[DFT-LDA] scandium platinum sulfide (ScPt5S) (space group #123): volume = 15.2 Å³/atom
[r2SCAN meta-GGA] RaSrSTe (space group #160), uniaxial strain ∥ [0001]: +3%: lowest optical phonon at the zone centre (negative if imaginary) = 64.04 cm⁻¹, mean electronic relative permittivity = 4.875, long-wavelength refractive index (mean over directions) = 2.208, birefringence (extraordinary less ordinary index) = 0.019
[r2SCAN meta-GGA] ZnPbHg2SeTe3 (space group #25): lowest optical phonon at the zone centre (negative if imaginary) = -36.88 cm⁻¹
[DD-RSH-CAM] CsHSe (space group #11): computed smallest direct gap = 5.145 eV
[SevenNet-0 (machine-learned potential)] strontium bismuth selenide (Sr2Bi2Se7) (space group #74): volume = 31.6 Å³/atom
[DFT (PBEsol)] Mg2CdZnO4 (space group Cm), +1% biaxial strain in the (001) plane, other dimensions held: static permittivity = 8.5
[r2SCAN meta-GGA] Ta-Ru compound Ta4Ru3 (space group #191): density of states within about 0.2 eV of the Fermi level = 1.399 states/eV per atom
[DFT (PBEsol)] ordered Si0.5Ge0.5 (space group #156), +4.5% biaxial strain in (0001), no Poisson relaxation (remark: without LO-TO splitting): top optical phonon = 377 cm-1; vs experimental value: Si0.5Ge0.5 (diamond-type random alloy, Fd-3m): highest zone-centre phonon = 490 cm⁻¹ (film, 300 K, Raman scattering)
[r2SCAN+D4] BiSbTe3 (space group P2/m): hole mass (harmonic mean over directions) = 0.155 m_e, energy of mixing from Sb2Te3 and Bi2Te3 in the R-3m structure = 2.182 meV/atom; vs experimental value: BiSbTe3 (R-3m): hole mass = 0.14 m_e (single crystal, cyclotron mass, field normal to sample surface, p-type metallic sample, Shubnikov-de Haas oscillations)
[DFT (PBEsol)] ordered AlAs0.4Sb0.6 (space group #166), ε_biax = -2% in the (11-20) plane (remark: doubtful): energy relative to the unstrained cell = 6.039 meV/atom
[rVV10] ordered SnCdS0.5TeSe0.5 (space group #6): density of states within about 0.2 eV of the Fermi level = 0.198 states/eV per atom
[DFT (PBEsol)] CaB2GeO6 (space group #148): shear modulus (Hill average) = 71.05 GPa, Young's modulus (Hill average) = 181.8 GPa, elastic constant C11 = 322.6 GPa, elastic constant C12 = 96.28 GPa, elastic constant C13 = 80.00 GPa
[r2SCAN meta-GGA] layered perovskite Sr2VO4, ε_biax = +2.4% in the (100) plane: density of states within about 0.2 eV of the Fermi level = 0.280 states/eV per atom, spin polarisation near the Fermi level = 98.56 %, largest spin moment on one atom = 0.858 μB, energy relative to the unstrained cell = 12.44 meV/atom, mean in-plane stress, positive in tension = 6.067 GPa
[HSE06 hybrid DFT] lithium scandium tin oxide (LiScSn2O6) (space group #146): computed band gap = 4.43 eV
[HSE06 hybrid DFT] Mg-In compound Mg7In (space group #225) (remark: doubtful: differences from other cells or methods may come from unequal k-meshes, smearings or other settings): density of states within about 0.2 eV of the Fermi level = 0.381 states/eV per atom
[HSE06 hybrid DFT] ordered Si3Mo0.5W0.5Co2 (space group #139): density of states within about 0.4 eV of the Fermi level = 0.434 states/eV per atom
[HSE06+D3] copper tin bromide (Cu2SnBr6) (space group #148), under an applied pressure of 4 GPa: lowest optical phonon at the zone centre (negative if imaginary) = 33.81 cm⁻¹
[MACE-MPA-0 (machine-learned potential)] Nb-Cr compound Nb2Cr (space group #140): volume = 16.5 Å³/atom
[DFT (PBEsol)] Ca6SeS5 (space group #189): bulk modulus = 59 GPa
[r2SCAN meta-GGA] Ru-Pt-Ag-Al compound RuPtAgAl3 (space group #38): density of states within about 0.2 eV of the Fermi level = 0.455 states/eV per atom, Drude plasma energy (mean over directions) = 4.461 eV, resistivity times mean free path, ρλ (mean over directions) = 12.92 10⁻¹⁶ Ω m²
[HSE06 hybrid DFT] Rh-Co compound Rh4Co (space group #87): energy of formation = -0.10 eV/atom
[DFT (PBEsol)] 2H-YCuO2 (space group P63/mmc), +0.8% biaxial strain in the (10-10) plane: lowest optical phonon at the zone centre (negative if imaginary) = 39.52 cm⁻¹, mean lattice thermal conductivity at 300 K = 19.04 W/(m K), lattice thermal conductivity across the c axis at 300 K = 16.14 W/(m K), lattice thermal conductivity along the c axis at 300 K = 24.83 W/(m K), mean lattice thermal conductivity at 300 K with a single isotope of each element = 19.35 W/(m K)
[optB86b-vdW] nickel silver antimonide (Ni4AgSb) (space group #12) (remark: doubtful: it includes the strain energy of another functional's geometry): energy of formation = 0.04 eV/atom
[HSE06 hybrid DFT] Ti-Co-Al compound TiCo2Al2 (space group #139), under an applied pressure of 2 GPa (remark: doubtful: it relaxed to a cell whose proportions differ from the given one's by over 8%): computed band gap = 0.00 eV
[r2SCAN+rVV10] Pt3Se4Te2 (space group #164): lowest optical phonon at the zone centre (negative if imaginary) = 21.81 cm⁻¹
[LDA+U] GdTeSe2O (space group #129): volume = 21.5 Å³/atom
[HSE12s] Pt-Al-Ga compound PtAl4Ga (space group #123): density of states within about 0.2 eV of the Fermi level = 0.224 states/eV per atom
[r2SCAN+D3(BJ)] ordered Sc0.4Ga0.4In0.2N (space group #71): energy of formation = -0.93 eV/atom
[SevenNet-0 (machine-learned potential)] Cu3Au-type TiIr3, +2% biaxial strain in (001), no Poisson relaxation: lowest optical phonon at the zone centre (negative if imaginary) = 63.52 cm⁻¹
[DFT (PBEsol)] Ba2Zn2AsSbF2 (space group P4mm): volume = 22.0 Å³/atom
[PET-OMAD-S (machine-learned potential)] Ti3CoIr2Al6 (space group Cmmm), at 15 GPa: lowest optical phonon at the zone centre (negative if imaginary) = 116.3 cm⁻¹
[DFT (PBEsol)] silver calcium lead bromide (Ag2CaPbBr6) (space group #146), in the Na2CaPbBr6 lattice: lowest optical phonon at the zone centre (negative if imaginary) = 22.94 cm⁻¹